Simulation summary

Compound & Space group & System & Theory & Remark & Result & expt. \\
\hline
Cd4 Mn1 S5 & Cm & neutral missing cadmium atom (VCd) (site 1 of 4), supercell of 30 atoms & GGA-PBEsol & - & calculated widest gap near the Fermi level 0.249 eV; calculated gap between filled and empty levels 0.000 eV & - \\
Fe1 Mn1 Ni3 Pd1 Pt2 & Amm2 & - & GGA-PBE & doubtful & energy of mixing from MnFePdNi5 and MnFePdPt5 in the Amm2 structure -34.02 meV/atom & - \\
Li1 Sc1 & P4/nmm & - & GGA-PBEsol & - & lattice constant a 3.164 Å; lattice constant c 17.58 Å; density 1.959 g/cm³; mean distance to the nearest neighbour 3.085 Å; shortest distance between two atoms 3.007 Å & - \\
CoAuSb4 & P2/m & (110) surface, 6.3 Å film & GGA-PBE & - & density of states within about 0.2 eV of the Fermi level 0.466 states/eV per atom & - \\
Cd3PbS2Se2 & I4/mmm & - & r2SCAN+rVV10 & - & density of states within about 0.4 eV of the Fermi level 0.078 states/eV per atom & - \\
Mg1 O4 Se1 & Cmcm & vanadium substitutional on selenium, substitution level 1/6 & AM05 & - & net spin moment of the cell 1 μB; largest spin moment on one atom 0.193 μB & - \\
S3 Se1 Sn1 Ta1 & Pm & sheet, 1L & GGA-PBE & - & work function 5.38 eV & - \\
Ga2AlPAs2 & Imm2 & (010) surface, 11.9 Å film & PBEsol+D3 & - & ionization energy 5.16 eV & - \\
Cd1 Cl2 & R-3m & sheet, 1L & LDA & - & calculated band gap 3.74 eV & bulk Cd1 Cl2 (R-3m): band gap 6.4 eV (single crystal, near-normal-incidence reflectance) \\
fcc Pd & - & iron on a lattice site (FePd), substitution level 1/27 & GGA-PBEsol & doubtful & density of states within about 0.4 eV of the Fermi level 1.681 states/eV per atom & - \\
AlInGa4P4As2 & Cm & - & GGA-PBEsol & doubtful & mean electronic relative permittivity 11.18 & - \\
N2 Ti1 Zr1 & Cmmm & - & GGA-PBEsol & - & density of states within about 0.4 eV of the Fermi level 0.390 states/eV per atom & - \\
K1 S2 Y1 & R-3m & (11-20) facet, 4.1 Å thick & r2SCAN+D3(BJ) & - & electron affinity 2.00 eV & - \\
Cd5S3Se2 & Cm & P substituting for Se (site 1 of 2), 1 in 6 & r²SCAN & doubtful: the moment doesn't fit the electron count, so bands are partly filled on this k-mesh & net spin moment of the cell 0.556 μB; largest spin moment on one atom 0.116 μB & - \\
Al1 O4 Ta1 & I4$_{1}$md & (110) facet, 4.6 Å thick & HSE06@PBE & - & electron affinity 3.62 eV & - \\
MnNiTe2 & P-3m1 & - & MS2 & doubtful: it includes the strain energy of another functional's geometry & energy of formation -0.20 eV/atom & - \\
Al1 N5 Sc4 & C2/m & neutral missing scandium atom (VSc) (site 1 of 2), relative to the pure elements, supercell of 30 atoms & TPSS & doubtful: it includes the strain energy of another functional's geometry & defect formation energy 9.38 eV & - \\
Ge1 Si1 Sn2 & R3m & (11-20) facet, 4.3 Å layer with hydrogen surface passivation & HSEsol & - & calculated smallest direct gap 2.561 eV & - \\
AlSe & C2/m & sheet, 5 layers & rev-vdW-DF2 & - & mean electron mass 0.46 m_e & - \\
RbAu & Pm-3m & Hg substituting for Au, 1 in 16 & r²SCAN & - & lattice constant a 4.108 Å; mean distance from the doped site to its 8 nearest neighbours 3.688 Å; change in volume per atom 0.702 % & - \\
Al5 As2 N3 & I-4m2 & - & r2SCAN+rVV10 & doubtful: so small a gap may close between the k-points & calculated band gap 0.02 eV & - \\
Hf1 O4 Zr1 & Pmn2$_{1}$ & scandium substitutional on zirconium (ScZr), substitution level 1/4 & r²SCAN & doubtful & net spin moment of the cell 0.430 μB; largest spin moment on one atom 0.048 μB & - \\
Al2 Ga3 N5 & R3m & neutral missing aluminum atom (VAl) (site 2 of 2), supercell of 40 atoms & r²SCAN & doubtful: two programs disagree under PBEsol & net spin moment of the cell 3 μB & - \\
Bi1 Ca1 F1 Zn1 & P4/nmm & neutral interstitial bismuth (Bi$_{\mathrm{i}}$), supercell of 32 atoms & r²SCAN & - & largest shift of a host atom 1.429 Å & - \\
B1 ZnO & - & (110) facet, 15.1 Å thick & PBEsol+D3(BJ) & - & electron affinity 4.72 eV & ZnO (P63mc): electron affinity 4.2 eV (approximate) \\
B20 NiSi & - & (001) facet, 8.9 Å thick & GGA-PBEsol & - & surface energy 1.08 J/m2 & - \\
Cd1 P1 Sb1 Sn1 & R3m & selenium substitutional on phosphorus (SeP), substitution level 1/7 & PBE+D3(BJ) & doubtful: it includes the strain energy of another functional's geometry & substitution energy -0.90 eV & - \\
Al2 Ni1 Pt1 & P2$_{1}$ & (100) facet, 9.5 Å thick & r2SCAN+rVV10 & - & work function 4.60 eV & - \\
tetragonal WSi2 & I4/mmm & - & PW91 & - & density of states within about 0.2 eV of the Fermi level 0.090 states/eV per atom & - \\
C3 Ge1 O8 & C2 & aluminum substitutional on carbon (AlC) (site 2 of 2), substitution level 1/6 & LDA & doubtful: it includes the strain energy of another functional's geometry & substitution energy -4.33 eV & - \\
Ga2 In1 N6 Sc3 & Cm & - & GGA-PBEsol & - & hole mass (harmonic mean over directions) 0.606 m_e & - \\
Co1 Ti1 & Pm-3m & (110) facet, 12.5 Å thick & optB88-vdW & - & spin polarisation near the Fermi level 18.78 %; largest spin moment on one atom 0.640 μB & - \\